First-principles data

r²SCAN+U gives olivine-type beryllium aluminate a bulk elastic modulus of 236 GPa. When it is measured, the bulk modulus is 242 GPa (high-pressure X-ray diffraction).
r2SCAN predicts that antiperovskite Mn3ZnN (space group No. 221) has a maximum local magnetic moment of 3.02 μB, a μ_0M of 0.00 T, an unsigned degree of spin polarisation at E_F of 0.00 % and an energetic preference for ferromagnetism over the lowest-lying alternative ordering of -23 meV per magnetic atom. In experiments on it, the ordered moment is 1 μB (cubic, for Mn, 4.2 K, Mn II site).
r2SCAN predicts that LiNdGeO4 (space group No. 60) has a formation energy per atom of -2.7 eV atom⁻¹.
r2SCAN predicts that the (130) surface of TlDy6S4 (space group Cmcm) has a non-dissociative NH3 adsorption energy with the r2SCAN functional of -1.02 eV.
r2SCAN predicts that Ca3MoO6 (space group No. 14) has a volume of 13 Å^3/atom.
r²SCAN+rVV10 gives TlYSe2 (space group No. 166) a bulk elastic modulus of 46 GPa.
r2SCAN gives ScHfSn (space group No. 129) a magnetic moment of 0.0 μ_B/atom.
r2SCAN gives the (110) facet of YMoN3 (space group No. 15) a γ_surf of 1.2 J/m^2.
HSE06 predicts that TlAgGa2Al8S16 (space group I-4m2) has a calculated bandgap of 3.0 eV.
r2SCAN gives Hf2PtCu (space group No. 11) an rms Fermi velocity of 3.34 10⁵ m/s, an a-axis plasma frequency of 2.58 eV, an ω_p (E ∥ b) of 3.49 eV and a c-axis plasma energy ħω_p of 2.99 eV.
r²SCAN+rVV10 predicts that Sc4SbS3 (space group No. 12) has a rigidity modulus of 57 GPa and a Young modulus of 142 GPa.
r²SCAN+rVV10 gives the (110) facet of HfTeO5 (space group No. 9) (remark: may be polar) a γ_surf of 1.5 J/m^2.
r2SCAN gives the (0001) facet of Sc3Cu2Ga (space group No. 164) (remark: on (0001), O next to Sc, H to Cu and Sc) a r2SCAN activation energy for dissociation of adsorbed H2O of 0.33 eV, an E_TS(H2O dissociation, r²SCAN) of -0.601 eV and a DFT-r2SCAN energy of side-by-side H2O dissociation products of -2.21 eV.
r²SCAN+U predicts that Co15Sn(CO3)16 (space group No. 148) has a maximum local magnetic moment of 2.66 μB, a μ_0M of 0.05 T and an energetic preference for ferromagnetism over the lowest-lying alternative ordering of -6 meV per magnetic atom.
r²SCAN+rVV10 gives the (112) facet of Cu2SeCl (space group No. 122) a γ_surf of 0.4 J/m^2.
r2SCAN predicts that an interstitial B atom in HfNb5C6 (space group No. 12) has a change in total magnetic moment of the cell on adding one B atom of 0.00 μB.